Within r2SCAN+D3(BJ), Ge1 O4 Si1 (C2) is found to have a calculated widest gap near the Fermi level of 4.912 eV and a calculated gap between filled and empty levels of 4.912 eV.

Within PET-OMAD-S (machine-learned potential), tantalum nitride(11$\bar{2}$0) (P$\bar{6}$m2) (t$_{film}$ = 4.4 Å) is found to have a surface energy of 3.06 J/m².

Mo1 W2(100) (Cmmm) (t$_{film}$ = 9.0 Å) was studied in DFT (PBE) (remark: doubtful), where its density of states within about 0.2 eV of the Fermi level equals 0.871 states/eV per atom.

Within DFT (PBE), the (0001) surface of hexagonal La2O3 (P-3m1) (12.1 Å film) is found to have an ionization potential of 5.37 eV.

Within DFT (r2SCAN), a substitutional carbon impurity at the nitrogen site (CN) (next to 1 Ge and 2 Si) in Ge1 N8 Si5 (I$\bar{4}$) (1/16 substitution) is found to have a net spin moment of the cell of 1 μB and a largest spin moment on one atom of 0.396 μB.

Within r2SCAN+D3(BJ), an ultrathin sheet of Nb1 S2 Te2 W1 (Cm) (2L) is found to have a cleavage energy of 0.55 J/m².

Al1 In1 N5 Sc3 (P2/m) was studied in DFT (PBEsol), where its volume equals 10.9 Å³ per atom.

Ge2 N4 Sn1 (R3m) was studied in PET-MAD-S 1.6 (machine-learned potential), where its shear modulus (Hill average) equals 129.0 GPa, its Young's modulus (Hill average) equals 321.6 GPa, its elastic constant C11 equals 407.9 GPa, its elastic constant C12 equals 127.6 GPa, its elastic constant C13 equals 93.91 GPa and its elastic constant C33 equals 457.9 GPa.

When NbSe2 (P63/mmc) is measured, the work function is 5.9 eV. Within PBE+D3(BJ), an ultrathin sheet of niobium diselenide (R$\bar{3}$m) (1-layer) is found to have a work function of 4.92 eV.

The (010) surface of HfZrSi2 (Pmc21) (15.7 Å film) was studied in DFT (PBEsol), where its surface energy equals 2.54 J/m².

A slab model of the (010) surface of Si2 W1 Zr1 (thickness: approx. 10 Å, indexing: ordered cell, substitution: Hf for outermost Zr) was studied in DFT (PBE), where its work function equals 3.67 eV.

A substitutional chromium impurity at the molybdenum site (CrMo) in B2 Mn1 Mo1 O6 (R$\bar{3}$) (1/4 substitution) was studied in DFT (PBEsol), where its net spin moment of the cell equals 11.97 μB and its largest spin moment on one atom equals 4.324 μB.

Within DFT (r2SCAN), a neutral As interstitial in lautite (CuAsS) (Pnma) (24-atom cell) is found to have a density of states within about 0.4 eV of the Fermi level of 0.132 states/eV per atom.

Within PBE+U, a (001) slab of vanadium dioxide(R) (t$_{film}$ = 7.1 Å) (remark: doubtful) is found to have an ionization potential of 5.68 eV.

In1 N3 Sc1 Y1 (C2/m) was studied in SCAN (remark: doubtful: it includes the strain energy of another functional's geometry), where its energy of formation equals -1.33 eV per atom.

Cl substituting for S (site 4 of 4) in WMoS2Te2 (P3m1) (8.33% Cl) was studied in PBE+D3(BJ), where its lattice constant a equals 3.319 Å, its lattice constant c equals 25.88 Å, its mean distance from the doped site to its 3 nearest neighbours equals 2.537 Å and its change in volume per atom equals 0.199 %.

Within DFT (PBEsol), W6Mo (C2/m) is found to have a density of states within about 0.2 eV of the Fermi level of 0.484 states/eV per atom, a shear modulus (Hill average) of 152.5 GPa, a Young's modulus (Hill average) of 394.4 GPa, a Poisson's ratio (Hill average) of 0.293, a longitudinal speed of sound in a polycrystal of 5.351 km/s and a transverse speed of sound in a polycrystal of 2.896 km/s.

In the lab, NaCl (Fm-3m) shows an electron affinity of 0.8 eV (published photoelectric threshold minus luminescence-excitation gap). sodium chloride(110) (t$_{film}$ = 15.8 Å) was studied in DFT (PBE), where its electron affinity equals 1.84 eV.

Within PBE+D4, Hg1 O2 Zn1(110) (Cmmm) (t$_{film}$ = 18.3 Å) (remark: doubtful: it includes the strain energy of another functional's geometry) is found to have a surface energy of 0.42 J/m².

Cd5 Hg1 S3 Se3 (Pm) was studied in mBJ, where its mean electron mass equals 0.19 electron masses.

In the lab, bulk Ga0.6In0.4Sb (alloy, F-43m) shows a band gap of 0.4 eV (polycrystal, 300 K, electrical and optical). Within DFT (PBEsol), Ga3 In2 Sb5(100) (Imm2) (t$_{film}$ = 4.4 Å) is found to have a calculated smallest direct gap of 1.133 eV.

A slab model of the (110) surface of Cd1 Pt1 Y1 (≈8 Å thick, Cd → Hg substitution at the outermost Cd sites) was studied in DFT (PBEsol), where its density of states within about 0.2 eV of the Fermi level equals 0.634 states/eV per atom.

Ga2 In2 S1 Se1 Te2 (Cm) was studied in r2SCAN+D3(BJ), where its density equals 5.224 g/cm³, its mean distance to the nearest neighbour equals 2.533 Å, its lattice constant a equals 17.00 Å, its lattice constant b equals 4.001 Å, its lattice constant c equals 6.937 Å and its β of the conventional cell equals 97.89 °.

An ultrathin sheet of Br6 Ge1 Mg1 (R3) (1-layer) was studied in DFT (r2SCAN) (remark: doubtful: it includes the strain energy of another functional's geometry), where its energy of formation equals -1.07 eV per atom.

In experiments on BTaO4 (I41/amd), the volume is 8.82 Å³/atom (diffraction). BTaO4 (I41/amd) was studied in MACE-MPA-0 (machine-learned potential), where its volume equals 9.0 Å³ per atom.

Within PET-OMat-S (machine-learned potential), a substitutional gallium impurity at the silicon site (GaSi) in diplatinum silicide (I4/mmm) (1/8 substitution) is found to have a substitution energy of 0.41 eV.

A neutral oxygen vacancy defect (VO) in t-zirconia (Zr-rich limit, 24-atom supercell) was studied in DFT (PBEsol), where its defect formation energy equals 0.68 eV.

Within PET-OMat-S (machine-learned potential), Cd4 S1 Se1 Te2 (R3m) is found to have an energy of formation of -0.52 eV per atom.

A substitutional tellurium impurity at the phosphorus site (TeP) in As3 Ga4 P1 (P$\bar{4}$3m) (1/4 substitution) was studied in BLYP (remark: doubtful: it includes the strain energy of another functional's geometry), where its substitution energy equals 0.98 eV.

A slab model of the (001) surface of O5 Sc2 Sn1 (thickness: approx. 10 Å, indexing: ordered cell) was studied in hybrid DFT (HSE06), where its electron affinity equals 1.66 eV.

Within DFT (PBE), Si substituting for Ga (next to 6 Ga, 2 Hf and 4 Ti) in HfTiGa4 (I-4m2) (1 in 16) is found to have a density of states within about 0.4 eV of the Fermi level of 0.384 states/eV per atom.

beta-hafnium nitride iodide was studied in PBE+D3(BJ), where its energy of formation equals -1.65 eV per atom.